DFT results

We ran LDA on Al2AsSb in R3m and found that its softest optical mode frequency at q = 0 (negative if unstable) is 58.76 cm-1. When trigonal Te in P3121 (-1.5% uniaxial strain along [11-20]) is calculated with PBE (remark: without LO-TO splitting), the highest optical phonon frequency at Γ is 126 cm-1. When unstrained Te (P3221) is measured, the highest zone-centre phonon is 142 cm⁻¹ (Raman). When Cr3CN2 in P-3m1, #164 is calculated with MACE-MPA-0 (machine-learned potential), the formation energy is -0.26 eV/atom. When Ga3AlN4 in P-43m, #215 is calculated with HSE06@PBE, the computed energy gap is 3.64 eV. In experiments on Al0.25Ga0.75N (alloy), the optical gap is 4.2 eV (film, nanostructure, 10 K, approximate absorption edge, waveguide layer in GaN quantum dot heterostructure, photoluminescence excitation).